PET-OMat-S (machine-learned potential) predicts that rhombohedral Mg7Se2Te5 (space group R3m, No. 160) has an atomic volume of 32.3 Å3/atom.
PBEsol predicts that rhombohedral Cd2NF (space group R-3m, No. 166) (uniaxial [0001] strain of +1%) has an atomic volume of 14.2 Å3/atom.
MACE-MPA-0+D3(BJ) (machine-learned potential) gives rhombohedral ordered W0.5Mo0.5S2 (space group R3m, No. 160) ((0001) plane strained biaxially by +2.4%) an atomic volume of 18.3 Å3/atom.
PET-OMAD-S+D3(BJ) (machine-learned potential) gives orthorhombic AlB3N4 (space group Pmm2, No. 25) (under an applied pressure of 3 GPa) an atomic volume of 9.4 Å3/atom.
Buckingham (force field) predicts that brookite titanium(IV) oxide (space group Pbca, No. 61) (uniaxial [010] strain of -1%) has an atomic volume of 10.5 Å3/atom. Experimentally, unstrained TiO2 (Pbca) has a volume of 10.72 Å³/atom (diffraction).
GFN1-xTB (tight binding) predicts that trigonal SnSi5C6 (space group P31m, No. 157) has an atomic volume of 11.6 Å3/atom.
GFN1-xTB (tight binding) predicts that R8 germanium has an atomic volume of 22.4 Å3/atom. When Ge (Fd-3m) is measured, the volume is 22.63 Å³/atom (298 K, diffraction).
PBEsol predicts that monoclinic W2VN3 (space group C2/m, No. 12) has an atomic volume of 9.6 Å3/atom.
PBE predicts that cubic germanium(II) telluride (space group Fm-3m, No. 225) has an atomic volume of 27.2 Å3/atom. Measurements on it find a volume of 27.16 Å³/atom (diffraction).
PBEsol predicts that AgSn3 (space group Cmmm) has an atomic volume of 23.9 Å3/atom.
PET-OMat-S (machine-learned potential) gives tetragonal TiNb2N3 (space group I4/mmm, No. 139) (uniaxial [110] strain of -1%) an atomic volume of 10.6 Å3/atom.
CHGNet 0.3.0 (machine-learned potential) gives 4H diamond (carbon) an atomic volume of 5.7 Å3/atom. As measured, C (Fd-3m) has a volume of 5.67 Å³/atom (diffraction).
MACE-MPA-0 (machine-learned potential) gives NbZr2O6 (space group P-3m1) an atomic volume of 11.1 Å3/atom.
EAM (force field) gives PdAg3 (space group P-6m2) an atomic volume of 16.5 Å3/atom.
SevenNet-l3i5 (machine-learned potential) predicts that tetragonal CeBa2NbO6 (space group P4/mmm, No. 123) has an atomic volume of 16.3 Å3/atom.
PET-OMAD-S+D3(BJ) (machine-learned potential) predicts that rhombohedral Ga3AlP3As (space group R3m, No. 160) ((0001) plane strained biaxially by +1%) has an atomic volume of 20.5 Å3/atom.